| Compound | Symmetry | Case | Functional | Result | experiment |
|---|---|---|---|---|---|
| TaCo2Ni | Ama2, #40 | - | r²SCAN | volume 12.0 Å³/atom | - |
| Gd2MnOs3 | P63/mmc, #194 | - | r²SCAN | bulk modulus 169 GPa | - |
| LaRh3Be2 | P6/mmm | - | r²SCAN | formation energy -0.69 eV/atom | - |
| MnSe | P42cm | - | PBE | largest atomic moment 4.05 μB; magnetisation 0.00 T; lead of parallel spins over the best other order -95 meV per magnetic atom | - |
| Ta3VOs2Ge3 | Amm2, #38 | - | r²SCAN | volume 15.3 Å³/atom | - |
| CsScSe2 | C2/c, #15 | - | r²SCAN+rVV10 | formation energy -1.73 eV/atom | - |
| Na3Hg2 | P42/mnm, #136 | - | PBE | density 5.41 g/cm³; energy above competing phases -4 meV/atom; cohesive energy 0.95 eV/atom; states at Fermi level 0.43 per eV per atom | density 5.66 g/cm³ (Na3Hg2 type, X-ray density from lattice parameters) |
| OsGe2 | P4/mmm | - | r²SCAN | formation energy 0.13 eV/atom | - |
| RuSi4P4 | Cc, #9 | - | r²SCAN | volume 16.9 Å³/atom | - |
| AuInTe2 | I-42m, #121 | - | r²SCAN+rVV10 | bulk modulus 23 GPa | - |
| Na3ScO2(N3)2 | R-3m, #166 | - | r²SCANh | formation energy -1.07 eV/atom | - |
| Mn2O3 | R-3, #148 | - | r²SCAN+U | volume 10.6 Å³/atom | Mn2O3 (Ia-3): volume 10.48 Å³/atom (diffraction) |
| MnF | R-3m, #166 | double counting: following, kelvin: 600 | PBEsol+DMFT at 600 K, paramagnetic | paramagnet's gap by DMFT 0.0 eV; paramagnet's largest lasting local moment along one axis by DMFT 4.7 μB; largest instantaneous local moment along one axis by DMFT 4.71 μB | - |
| GdHg | Pm-3m, #221 | - | r²SCAN | volume 26.0 Å³/atom | volume 25.72 Å³/atom (diffraction) |
| Ag3MnO4 | P-43n | - | PBE | formation energy -0.65 eV/atom | - |
| Ta6Te2Se | Pmmn, #59 | - | r²SCAN+rVV10 | magnetic moment 0.00 μB/atom | - |
| Fe2O3 | I-4m2 | - | PBE | volume 13.9 Å³/atom | Fe2O3 (R-3c): volume 10.06 Å³/atom (diffraction) |
| Ba3Ir2O9 | R-3m, #166 | - | r²SCAN+rVV10 | largest atomic moment 0.91 μB; magnetisation 0.00 T; lead of parallel spins over the best other order -148.4 meV per magnetic atom | - |
| Cu2PdO3 | C2/c, #15 | - | r²SCAN | density 6.89 g/cm³; cohesive energy 4.13 eV/atom | - |
| Ba5Se4 | I4/m, #87 | - | r²SCAN+rVV10 | formation energy -2.09 eV/atom | - |
| Ba2Ag2BeS4 | Fddd, #70 | - | r²SCAN+rVV10 | magnetic moment 0.00 μB/atom | - |
| SrCdSn | P-62m, #189 | - | r²SCAN | magnetic moment 0.00 μB/atom | - |
| TaW4Sb4 | I4/m, #87 | - | r²SCAN | density 12.94 g/cm³; cohesive energy 5.31 eV/atom; states at Fermi level 0.363 per eV per atom | - |
| SrTa2V2O11 | Cm, #8 | - | r²SCAN | formation energy -2.97 eV/atom | - |